Calculated properties

cubic lithium copper zirconium selenide LiCu<sub>3</sub>ZrSe<sub>4</sub> in P-43m | HSE06 hybrid DFT | theoretical E<sub>g</sub> (direct): 2.89 eV
orthorhombic potassium platinum oxide K<sub>3</sub>Pt<sub>2</sub>O<sub>4</sub> in Cmcm | r2SCAN meta-GGA | theoretical E<sub>g</sub> (direct): 0.05 eV
HgB2S4 in R-3 | HSE06 hybrid DFT | theoretical E<sub>g</sub> (direct): 3.89 eV
monoclinic palladium chloride PdCl<sub>2</sub> in C2/c | HSE06+D3 | theoretical E<sub>g</sub> (direct): 2.88 eV | density: 4.25 g/cc | signed distance to the hull of all other phases (positive above): 18 meV/atom; vs lab value: PdCl2 (phase not stated): density = 4.08 g/cm³ (291 K)
CsLiWO4 in P2/c | HSE06 hybrid DFT | theoretical E<sub>g</sub> (direct): 5.25 eV
orthorhombic lithium molybdenum fluoride LiMoF<sub>4</sub> in Pbcn | r2SCAN+U | theoretical E<sub>g</sub> (direct): 4.59 eV
TiO2 in P21/c | HSE06 hybrid DFT | theoretical E<sub>g</sub> (direct): 3.92 eV; vs lab value: TiO2 (anatase, I41/amd): smallest direct gap = 3.98 eV (experiment quoted from earlier work)
monoclinic LiSi<sub>2</sub>N<sub>3</sub> in Cc | r2SCAN meta-GGA | theoretical E<sub>g</sub> (direct): 3.63 eV
BaNb2V2O11 in R-3m | r2SCAN meta-GGA | theoretical E<sub>g</sub> (direct): 2.62 eV
celestine (SrSO<sub>4</sub>) | r2SCAN meta-GGA | theoretical E<sub>g</sub> (direct): 7.05 eV
KInO2 in I-42d | HSE06 hybrid DFT | theoretical E<sub>g</sub> (direct): 3.13 eV
tetragonal cesium strontium lead iodide Cs<sub>2</sub>SrPbI<sub>6</sub> in P4/mmm | HSEsol | theoretical E<sub>g</sub> (direct): 2.34 eV | density: 4.37 g/cc